Calculated properties

Q: What does r²SCAN give for cubic TiNbVW (space group F-43m)?
A: The electron-phonon coupling constant λ is 1.258 and the electrons' mean free path at 300 K is 1.612 nm.

Task: estimate the TASK result for rhombohedral KLi2P (space group R-3m).
Answer: hole mass (harmonic mean over directions) 0.592 m_e

Task: estimate the HSE06 result for monoclinic Pd4Ag (space group C2/m).
Answer: calculated band gap 0.00 eV

Q: What does PBEsol give for rhombohedral Cd2HgZnSe4 (space group R3m)?
A: The volume is 26.8 Å³/atom.

Task: estimate the GFN1-xTB (tight binding) result for hexagonal ZrMoSe4 (space group P-6m2) (remark: doubtful: it relaxed to a cell whose proportions differ from the given one's by over 8%).
Answer: elastic constant C33 67.06 GPa, elastic constant C44 4.03 GPa and Poisson's ratio (Hill average) 0.344

Q: What does HSE06 give for trigonal CuInS2 (space group P3m1)?
A: The energy of formation is -0.52 eV/atom.
In experiments on CuInS2 (I-42d), the formation enthalpy is -222 kJ/mol (give or take 0.034, from 902 to 1,110 K, by Knudsen-cell mass spectrometry).

Task: estimate the r²SCAN result for orthorhombic NbMo5PtIr (space group Pmm2).
Answer: calculated band gap 0.00 eV

Task: estimate the HSE06 result for β-Ga2O3 (-4.5% biaxial strain in the (001) plane, other dimensions held).
Answer: calculated smallest direct gap 4.879 eV
As measured, unstrained Ga2O3 (β, C2/m) has a smallest direct gap of 4.9 eV (ARPES).